First-principles data

DFT-r2SCAN predicts that monoclinic V6Ge2C (space group C2/m, monoclinic) has a magnetization M of 0.00 μB/atom.

r²SCANh gives K2MnCl5 (space group P4/mmm) a magnetization M of 0.00 μB/atom.

r²SCAN+U predicts that Cs2CrF4 (space group P4/mmm) has a magnetization M of 0.00 μB/atom.

r²SCAN+rVV10 predicts that Li2PdF6 (space group P42/mnm) has a magnetization M of 0.00 μB/atom.

DFT-PBE gives orthorhombic CrHfGe (space group Pnma, orthorhombic) a magnetization M of 0.00 μB/atom.

r²SCAN+rVV10 gives monoclinic CuLuPbS3 (space group P2_1/m, monoclinic) a magnetization M of 0.00 μB/atom.

DFT-r2SCAN gives trigonal Bi2SrBaLi2 (space group P-3m1, trigonal) a magnetization M of 0.00 μB/atom.

r²SCAN+U predicts that orthorhombic FeLiNa4F8 (space group Cmmm, orthorhombic) (remark: the magnetic order is undecided) has a magnetization M of 0.36 μB/atom.

DFT-r2SCAN predicts that trigonal Ni7Co9H4 (space group P-3m1, trigonal) (remark: the magnetic order is undecided) has a magnetization M of 0.93 μB/atom.

PBE+U gives NiFeO(PO4) (space group C2/c) a magnetization M of 0.00 μB/atom.

DFT-r2SCAN predicts that Na2MnO4 (space group Fd-3m) has a magnetization M of 0.14 μB/atom.

r²SCAN+rVV10 predicts that trigonal TaIrBa2S6 (space group P-3m1, trigonal) has a magnetization M of 0.00 μB/atom.

DFT-r2SCAN predicts that orthorhombic CdNa2O2 (space group Pnc2, orthorhombic) has a magnetization M of 0.00 μB/atom.

DFT-PBE gives LiMn2F6 (space group C2/c) a magnetization M of 0.00 μB/atom.

DFT-PBE predicts that KPO2F2 (space group P21/m) has a magnetization M of 0.00 μB/atom.

DFT-r2SCAN predicts that hexagonal Mo2CsSe2 (space group P-6m2, hexagonal) has a magnetization M of 0.00 μB/atom.

DFT-r2SCAN predicts that tetragonal Ru2ZrSi2 (space group I4/mmm, tetragonal) has a magnetization M of 0.00 μB/atom.

DFT-PBE gives orthorhombic CoDyB2 (space group Pnma, orthorhombic) (remark: 4f moments left out) a magnetization M of 0.00 μB/atom.

r²SCAN+U gives orthorhombic Mn2Tl2Cs5F11 (space group Amm2, orthorhombic) a magnetization M of 0.00 μB/atom.

DFT-r2SCAN gives monoclinic BiCs2BS4 (space group C2/m, monoclinic) a magnetization M of 0.00 μB/atom.

r²SCAN+rVV10 gives orthorhombic BiAuLiNa (space group Pmmn, orthorhombic) a magnetization M of 0.00 μB/atom.

DFT-r2SCAN gives ReOs3B (space group P-3m1) a magnetization M of 0.00 μB/atom.

DFT-PBE predicts that monoclinic yttrium(III) telluride (space group P2_1/m, monoclinic) has a magnetization M of 0.00 μB/atom.

DFT-r2SCAN predicts that trigonal Rh3KO6 (space group P-31m, trigonal) (remark: the magnetic order is undecided) has a magnetization M of 0.08 μB/atom.

DFT-r2SCAN gives orthorhombic PtCoV (space group Imm2, orthorhombic) a magnetization M of 0.00 μB/atom.

DFT-PBE gives inverse Heusler Mn2CoGa (space group F-43m) a magnetization M of 0.50 μB/atom. In the lab, it shows a saturation moment per atom of 0.5125 μB (polycrystal, 5 K, SQUID VSM magnetisation).

DFT-PBE predicts that rhombohedral GaRhV3Nb3 (space group R3, rhombohedral) has a magnetization M of 0.00 μB/atom.

r²SCAN+U predicts that orthorhombic Co2NiMg2O5 (space group Immm, orthorhombic) has a magnetization M of 0.00 μB/atom.

DFT-r2SCAN gives monoclinic OsSiSe (space group P2_1/c, monoclinic) a magnetization M of 0.00 μB/atom.

DFT-PBE gives cubic Bi4Pd3La3 (space group I-43d, cubic) a magnetization M of 0.00 μB/atom.

DFT-PBE gives hexagonal PdLaGe (space group P6_3/mmc, hexagonal) a magnetization M of 0.00 μB/atom.

DFT-r2SCAN predicts that tetragonal Au2BaH8 (space group I4/mmm, tetragonal) has a magnetization M of 0.00 μB/atom.